According to vdW-DF-cx, MgCu2In in P4/mmm has an atomic volume of 16 Å3/atom.
At the EAM (force field) level, TiCu₅ in Cmmm (constrained to the TiPt₅ lattice) (remark: without LO-TO splitting) shows a top zone-centre optical mode of 199 cm-1.
According to PBEsol, gadolinium orthogallate in R3̄c has an atomic volume of 11 Å3/atom.
According to DD-r2SCANH+SOC, Ba₄Hf₃O₁₀ in I4/mmm (+0.75% shear, axes [100] and [001]) has a calculated band gap Eg of 6.2 eV.
At the EAM (force field) level, Cu2NiPt in P4/mmm shows a bulk modulus B0 of 180 GPa.
According to GW (G0W0@r2SCAN), TlAlPAs in Cm has a calculated direct band gap of 0.891 eV.
At the PBEsol level, ordered In₀.₇₅Ga₀.₂₅P₀.₇₅Sb₀.₂₅ in R3m (+1.5% [11̄00] uniaxial strain) shows a calculated band gap Eg of 0.0 eV.
At the HSE06 level, fluorite-type barium fluoride shows a calculated direct band gap of 8.890 eV. In experiments on it, the smallest direct gap is 11.0 eV (far-UV reflectance).
At the LDA level, B₂NP in Pmn2₁ (+3.6% shear, axes [100] and [010]) shows a strain energy of 7.312 meV per atom and a shearing stress of 7.734 GPa.
At the r2SCAN level, ordered Ba₁.₅Sr₁.₅BPO₃ in P6̄m2 shows a density ρ of 4.263 g cm⁻³, a mean NN distance of 2.097 Å, a unit-cell edge length a of 5.397 Å, a lattice parameter c of 13.19 Å, an avg. distance from Sr to its 3 NNs of 2.615 Å and an avg. distance from Ba to its 3 NNs of 2.693 Å.
At the PBEsol+DMFT level, Co10SiGe in C2/m shows a maximum long-time d-shell magnetic moment in the paramagnetic phase of 0.650 Bohr magnetons, a largest instantaneous d-shell moment m_inst of 1.564 Bohr magnetons and a mass enhancement m*/m of 2.053.
According to r2SCAN+rVV10, Ti₃Mo₂Si₂C₇ in R3m (-2.25% equibiaxial strain in (0001)) has a strain energy of 13.47 meV per atom and an avg. in-plane stress (+ = tension) of -8.389 GPa.
According to SOGGA, YCu₂Zn₃ in P6/mmm has an average DOS within approximately ±0.2 eV of the Fermi level of 0.461 states/eV per atom.
According to RS-DDH, Ba₃NiO₄ in R3̄c has a magnetic moment per atom of 0.2 Bohr magnetons per atom.
According to r2SCAN, ordered Mg₀.₂Cd₀.₂Zn₀.₆S in R3m (+1% equibiaxial strain in (0001)) has a strain energy of 1.700 meV per atom and an avg. in-plane stress (+ = tension) of 1.264 GPa.
At the rVV10 level, YFI2 in P63/mmc (remark: without LO-TO splitting) shows a top zone-centre optical mode of 281 cm-1.